compound & symmetry & case & functional & result & experiment \\
\hline
TaS2 & - & sheet, two layers, turned 180°, S over S & PBE+D3(BJ) & work function 5.9 eV & - \\
PtPdSi2 & P21/m & - & PBE & energy of formation -0.6 eV per atom & - \\
cubic Ta₃Sb & Pm3̄n & - & LDA & density 15.58 g/cm³; mean distance to the nearest neighbour 2.684 Å; lattice constant a 5.213 Å; mean distance from Sb to its 12 nearest neighbours 2.914 Å & a = 5.265 Å (diffraction) \\
BiSbSe₂Te & - & atomically thin sheet & rVV10 & calculated band gap 0.8 eV & - \\